First-principles data

Formula & Symmetry & Case & Functional & Remark & Calculated minimum direct band gap [eV] & measured \\
\hline
calcite CaCO3 & R-3c & - & DFT-HSE06 & - & 7.32 & - \\
Tl4V2O7 & P-3m1 & - & DFT-HSE06 & - & 3.17 & - \\
monoclinic HfLuF$_{7}$ & P2$_{1}$, monoclinic & - & DFT-r2SCAN & - & 7.28 & - \\
monoclinic Ti$_{2}$Al$_{3}$LiO$_{9}$ & C2/m, monoclinic & - & DFT-HSE06 & - & 4.11 & - \\
Cu3PS4 & I-42m & - & DFT-HSE06 & - & 1.58 & - \\
trigonal Zn$_{2}$CaP$_{2}$ & P$\bar{3}$m1, trigonal & - & DFT-HSE06 & - & 1.95 & - \\
orthorhombic BiSbS$_{3}$ & Pnma, orthorhombic & - & DFT-HSE06 & - & 1.79 & - \\
orthorhombic ScPO$_{4}$ (scandium phosphate) & Cmcm, orthorhombic & no spin & DFT-r2SCAN & - & 4.18 & - \\
monoclinic ThTeO$_{4}$ & P2$_{1}$/c, monoclinic & - & DFT-HSE06 & - & 4.98 & - \\
half-Heusler TiNiGe & F-43m & - & DFT-r2SCAN & - & 1.65 & - \\
orthorhombic Al$_{2}$SrSe$_{4}$ & Cccm, orthorhombic & - & DFT-HSE06 & - & 3.92 & - \\
triclinic BaGa$_{2}$GeSe$_{6}$ (BGGSe) & P1, triclinic & - & DFT-HSE06 & - & 2.88 & BaGa2GeSe6 (alloy, R3): band gap = 2.22 eV \\
TlBO3 & Cmcm & - & DFT-HSE06 & - & 3.04 & - \\
trigonal TaNaTe$_{2}$ & P31m, trigonal & - & DFT-HSE06 & - & 0.97 & - \\
monoclinic K$_{4}$SiO$_{4}$ (potassium orthosilicate) & C2/c, monoclinic & - & DFT-HSE06 & - & 4.64 & - \\
cubic LaNaPo$_{2}$ & Fd$\bar{3}$m, cubic & - & DFT-HSE06 & - & 1.66 & - \\
rhombohedral Er$_{4}$Li$_{2}$H$_{4}$S$_{5}$ & R$\bar{3}$m, rhombohedral & - & DFT-PBEsol & 4f levels left out & 1.66 & - \\
monoclinic ScLu$_{2}$O$_{3}$Cl$_{3}$ & C2/m, monoclinic & - & BEEF-vdW & - & 4.12 & - \\
příbramite (copper antimony diselenide) & Pnma, orthorhombic & - & DFT-PBE & - & 0.60 & - \\
orthorhombic ScTlO$_{2}$ & Pmmn, orthorhombic & - & DFT-HSE06 & - & 0.96 & - \\
monoclinic CuAcTe$_{2}$ & P2$_{1}$/c, monoclinic & - & DFT-HSE06 & - & 1.46 & - \\
CsSbO3 & P-31c & - & DFT-HSE06 & - & 4.25 & - \\
minrecordite CaZnC$_{2}$O$_{6}$ & - & - & DFT-HSE06 & - & 7.12 & - \\
tetragonal BiLaO$_{2}$Se & I4mm, tetragonal & - & DFT-HSE06 & - & 2.38 & - \\